{"formula": "BiCSc3", "sg": "Pm-3m", "xc": "r²SCAN, Reuss's bound at 300 K", "Reuss bulk modulus K_R at 300 K (r2SCAN) [GPa]": 95.1}
{"formula": "Nb3S2", "sg": "I4/mmm", "xc": "r²SCAN+rVV10, Reuss's bound at 300 K", "Reuss bulk modulus K_R at 300 K (r2SCAN) [GPa]": 43.2}
{"formula": "scandium zirconium nitride (Sc4ZrN4)", "sg": "I4/m", "xc": "r²SCAN, Reuss's bound at 300 K", "Reuss bulk modulus K_R at 300 K (r2SCAN) [GPa]": 169.5}
{"formula": "rocksalt zirconium mononitride", "sg": "Fm-3m", "xc": "r²SCAN, Reuss's bound at 300 K", "Reuss bulk modulus K_R at 300 K (r2SCAN) [GPa]": 253.8, "observed": "bulk modulus = 216 GPa (single crystal, from measured single-crystal elastic constants)"}
{"formula": "beta-ditantalum nitride", "xc": "r²SCAN, Reuss's bound at 300 K", "Reuss bulk modulus K_R at 300 K (r2SCAN) [GPa]": 293.6, "observed": "Ta2N (phase not stated): bulk modulus = 360 GPa"}
{"formula": "tetragonal spinel zinc manganite", "xc": "r²SCAN, Reuss's bound at 300 K", "Reuss bulk modulus K_R at 300 K (r2SCAN) [GPa]": 145.1, "observed": "bulk modulus = 197 GPa"}
{"formula": "yttrium iridium germanide (Y4Ir3Ge)", "sg": "Pmm2", "xc": "r²SCAN, Reuss's bound at 300 K", "Reuss bulk modulus K_R at 300 K (r2SCAN) [GPa]": 97.6}
{"formula": "magnesium zirconium oxide (MgZr2O5)", "sg": "Cmcm", "xc": "r²SCAN, Reuss's bound at 300 K", "Reuss bulk modulus K_R at 300 K (r2SCAN) [GPa]": 148.1}